First-principles data

| Crystal | Symmetry | Theory | Remark | Average volume per atom [Å^3/atom] | expt. |
|---|---|---|---|---|---|
| Nb₂SbO₇F | Cmmm | LDA | - | 11.9 | - |
| In₂Ni₄TiZr₃Sb₂ | C2 | HSE06 | - | 18.4 | - |
| SrSiO₃ | R-3m | r2SCAN | - | 10.7 | SrSiO3 (C2/c): volume = 14.87 Å³/atom (293 K, diffraction) |
| NiPd₃Au₃In₂ intermetallic | Cm | PBEsol | - | 16.0 | - |
| Co2Sb2TeS | P21 | r2SCAN | - | 19.1 | - |
| Cu2ZnSnS4 | I-42m | HSE06 | - | 20.1 | Cu2ZnSnS4 (I-4): volume = 20.02 Å³/atom (293 K, diffraction) |
| V₆RhNi intermetallic | Pm-3 | PET-OMat-S (machine-learned potential) | - | 13.2 | - |
| Ca2CuFeO3Se | P4/nmm | PBEsol | - | 13.6 | - |
| palladium platinum indium fluoride PdPtIn₂F₁₂ | C2/m | r2SCAN+D3(BJ) | - | 13.8 | - |
| BiY₃C₆N₁₂ | R3 | MACE-MPA-0 (machine-learned potential) | - | 16.6 | - |
| magnesium cadmium mercury sulfide MgCdHg₃S₅ | R3m | PBEsol | - | 24.6 | - |
| RbAgHgSe2 | I-4m2 | PBEsol | - | 26.5 | - |
| Ag₃Sn intermetallic | Cmcm | PBEsol | - | 18.5 | Ag3Sn (Pmmn): volume = 18.49 Å³/atom (diffraction) |
| lanthanum indium germanide La₂InGe | Amm2 | PET-OMat-S (machine-learned potential) | - | 30.0 | - |
| Rb2MgZn2Se4 | C2/m | PET-OMat-S (machine-learned potential) | - | 27.5 | - |
| zirconium selenide Zr₅Se₄ | I4/m | PET-MAD-S 1.6 (machine-learned potential) | - | 22.4 | - |
| SrZnO2 | R-3m | rigid-ion Morse (force field) | doubtful: it relaxed to a cell whose proportions differ from the given one's by over 8% | 19.7 | SrZnO2 (Pnma): volume = 13.90 Å³/atom (diffraction) |
| Au₂PdSn intermetallic | I-4m2 | PBEsol | - | 17.4 | - |
| yttrium copper oxide YCu₂O₄ | I4₁/a | r2SCAN | - | 10.9 | - |
| Fe₄CoNi₃Pt₄ intermetallic | Imm2 | PBEsol | - | 12.5 | - |
| SrTiO3 | Amm2 | PBEsol | - | 11.8 | SrTiO3 (Pm-3m): volume = 11.85 Å³/atom (diffraction) |
| indium bismuth oxide InBiO₂ | P6₃/mmc | PBEsol | - | 16.7 | - |
| rubidium potassium rhodium fluoride Rb₂KRhF₆ | Fm-3m | r2SCAN | - | 17.6 | volume = 17.48 Å³/atom (diffraction) |
| SrPd₂In intermetallic | P6₃/mmc | r2SCAN | - | 23.7 | - |
| potassium silver arsenide K₃Ag₃As₂ | R-3m | HSE06 | - | 28.5 | volume = 27.64 Å³/atom (diffraction) |
| Cu4Hg2Si2Te7S | P1 | r2SCAN | - | 27.0 | - |
| AlGaTeSe4 | I-4 | PBEsol | - | 25.1 | - |
| Al₂SrPo₄ | I422 | HSE06 | - | 36.0 | - |
| potassium silver selenide KAgSe | P4/nmm | vdW-DF | - | 28.1 | volume = 25.84 Å³/atom (diffraction) |
| GaMn₂ZrHf₃Sb₂ | Amm2 | r2SCAN | not the ground state | 21.0 | - |
| PtCu₄ intermetallic | I4/m | PET-OMAD-S (machine-learned potential) | - | 12.2 | - |
| Be₂Hf intermetallic | P6/mmm | SCAN+rVV10 | - | 12.8 | - |